{"compound": "14H-SiC", "space_group": "P3m1", "system": "+0.8% biaxial strain in the (0001) plane", "observed": "unstrained SiC (3C): band gap 2.3 eV (indirect; same value listed for 0 K and room temperature)", "method": "PBE0@PBE", "computed VBM–CBM gap [eV]": 3.30}
{"compound": "Cs2CdPbH6", "space_group": "#225", "method": "DFT (PBEsol)", "D(E) averaged from about 0.2 eV below to about 0.2 eV above E_F [states/eV per atom]": 0.107, "isotropic shear modulus μ (Hill approximation) [GPa]": 20.80, "Young's modulus (Voigt–Reuss–Hill average) [GPa]": 51.35, "elastic stiffness c11 [GPa]": 56.49, "elastic stiffness c12 [GPa]": 20.13, "elastic stiffness c44 [GPa]": 22.75}
{"compound": "ordered In2S1.5Se1.5", "space_group": "#10", "system": "+3% equibiaxial strain in (001)", "method": "PBE+D3(BJ)", "elastic strain energy [meV atom⁻¹]": 15.72, "⟨σ_∥⟩ (tension positive) [GPa]": 3.342}
{"compound": "A15 Ti3Ir", "system": "uniaxial strain ∥ [111]: -1.6%", "observed": "unstrained Ti3Ir (Pm-3n): volume 15.71 Å³/atom (diffraction)", "method": "DFT (PBE)", "volume per atom [A^3/atom]": 15.8}
{"compound": "thallium bismuth disulfide", "space_group": "#166", "system": "+0.75% equibiaxial strain in (0001)", "observed": "unstrained TlBiS2 (R-3m): band gap 0.4 eV", "method": "HSE06@PBE", "computed VBM–CBM gap [eV]": 0.87}
{"compound": "Ta3VO10", "space_group": "#6", "system": "at 2.5 GPa", "method": "DFT (PBEsol)", "computed minimum direct band gap [eV]": 1.594}
{"compound": "YInGa4Al2N8", "space_group": "#6", "method": "DFT (LDA)", "computed minimum direct band gap [eV]": 1.546}
{"compound": "Au2AgIn", "space_group": "#187", "method": "PET-OMat-S (machine-learned potential)", "remark": "without LO-TO splitting", "maximum zone-center phonon frequency (no LO-TO splitting) [cm^-1]": 165}
{"compound": "cubic perovskite lead metastannate", "space_group": "#221", "method": "DFT (PBE)", "remark": "doubtful", "hole eff. mass (directional harmonic avg.) [m₀]": 1.871}
{"compound": "CdNiO2", "space_group": "#166", "method": "DFT (r2SCAN)", "net magnetization [μB per atom]": 0.00}
{"compound": "gallium monophosphide", "system": "+1% equibiaxial strain in (110)", "observed": "unstrained GaP (F-43m): volume 20.24 Å³/atom (diffraction)", "method": "PW91", "volume per atom [A^3/atom]": 21.5}
{"compound": "rock-salt germanium(II) sulfide", "system": "at 2 GPa", "observed": "GeS (Pnma) at ambient pressure: volume 20.48 Å³/atom (diffraction)", "method": "DFT (PBEsol)", "volume per atom [A^3/atom]": 18.4}
{"compound": "Mn2CoCuSb2", "space_group": "#160", "method": "PET-OMat-S (machine-learned potential)", "elastic stiffness c44 [GPa]": 46.55, "Voigt-Reuss-Hill Poisson ratio ν_VRH": 0.288, "longitudinal sound velocity v_l (polycrystalline) [km s⁻¹]": 4.554, "polycrystalline transverse sound velocity [km s⁻¹]": 2.483, "elastic Debye temperature θ_D [K]": 316.8}
{"compound": "FeMnCdPb", "space_group": "#99", "system": "at 4.5 GPa", "method": "DFT (PBEsol)", "volume per atom [A^3/atom]": 16.5}
{"compound": "CaGa2Se4", "space_group": "I-4", "observed": "CaGa2Se4 (BaIn2Se4 type, Fddd): density 4.68 g/cm³ (directly measured density)", "method": "DFT (r2SCAN)", "D_calc [g/cm³]": 4.399, "average nearest-neighbor distance ⟨d_NN⟩ [Å]": 2.484, "lattice parameter along the a axis [Å]": 6.608, "unit-cell edge length c [Å]": 8.565, "mean Ca-site bond distance (CN = 4) [Å]": 2.968}
{"compound": "CoAgZn2", "space_group": "#123", "system": "+0.5% equibiaxial strain in (001)", "method": "PET-MAD-S 1.6 (machine-learned potential)", "volume per atom [A^3/atom]": 13.4}
{"compound": "cristobalite-like GeSe2", "space_group": "I-42d", "system": "-2.4% uniaxial strain along [100]", "method": "DFT (r2SCAN)", "remark": "doubtful: it includes the strain energy of another functional's geometry", "elastic strain energy [meV atom⁻¹]": 3.642}
{"compound": "CdGePSb", "space_group": "#160", "method": "DFT (PBEsol)", "D_calc [g/cm³]": 5.243, "average nearest-neighbor distance ⟨d_NN⟩ [Å]": 2.532, "lattice parameter along the a axis [Å]": 4.147, "unit-cell edge length c [Å]": 21.54, "mean Sb-site bond distance (CN = 4) [Å]": 2.716}
{"compound": "Hf2SnSiO8", "space_group": "#44", "method": "MACE-MPA-0 (machine-learned potential)", "E_f [eV atom⁻¹]": -2.91}
{"compound": "Ba2ZrTiO6", "space_group": "#25", "system": "at 9 GPa", "observed": "Ba2ZrTiO6 (alloy, Pm-3m) at ambient pressure: band gap 3.3 eV (diffuse reflectance)", "method": "hybrid DFT (HSE06)", "computed VBM–CBM gap [eV]": 3.89}
{"compound": "AlGa3N2Sb2", "space_group": "Cm", "method": "DFT (PBE)", "D(E) averaged from about 0.2 eV below to about 0.2 eV above E_F [states/eV per atom]": 0.205}
{"compound": "WMo2S6", "system": "nanosheet", "method": "HSE06@PBE", "computed VBM–CBM gap [eV]": 2.43}
{"compound": "SrTaO3", "space_group": "#221", "system": "keeping the SrRuO3 lattice", "method": "DFT (PBEsol)", "average nearest-neighbor distance ⟨d_NN⟩ [Å]": 2.118, "mean Ta-site bond distance (CN = 6) [Å]": 1.956}
{"compound": "ordered MgS0.6Se0.4", "space_group": "#160", "method": "DFT (LDA)", "volume per atom [A^3/atom]": 23.8}